Simulation summary

tetragonal CuKO [I4/mmm], +3% isotropic strain within the (001) plane; r2SCAN+D3(BJ); energy relative to the unstrained structure 8.589 meV/atom; mean in-plane stress (negative in compression) 2.248 GPa
rhombohedral NbLiO2 [R3m]; PBEsol; isotropically averaged refractive index n(λ → ∞) 2.905
tetragonal Co3Ni2Rh [P4/mmm]; PBEsol; incompressibility 236 GPa
B19 PtV [Pmma], uniaxially strained by +1.5% along [001]; rVV10; average volume per atom 15 Å^3/atom; vs experiment: unstrained PtV (P4/mmm): volume = 14.08 Å³/atom (diffraction)
monoclinic TiZrSn2S4Se4 [C2/m]; optB88-vdW; N(E) within ~0.4 eV of EF 0.316 states/eV per atom
cubic RhVSb [F-43m], at 2.5 gigapascals; TM; total magnetic moment per atom 0.3 μB per atom
rhombohedral RbSbTe2 [R-3m]; PBEsol; lowest Γ-point phonon frequency excluding acoustic modes (imaginary reported as negative) 57.69 cm-1
M-TaYO4 [C2/c], uniaxially strained by +3% along [100]; PBE0; calculated minimum direct band gap 6.758 eV; energy relative to the unstrained structure 6.282 meV/atom; uniaxial tensile stress (negative in compression) 4.934 GPa; vs experiment: unstrained TaYO4 (C2/c): band gap = 5.0 eV (transmittance)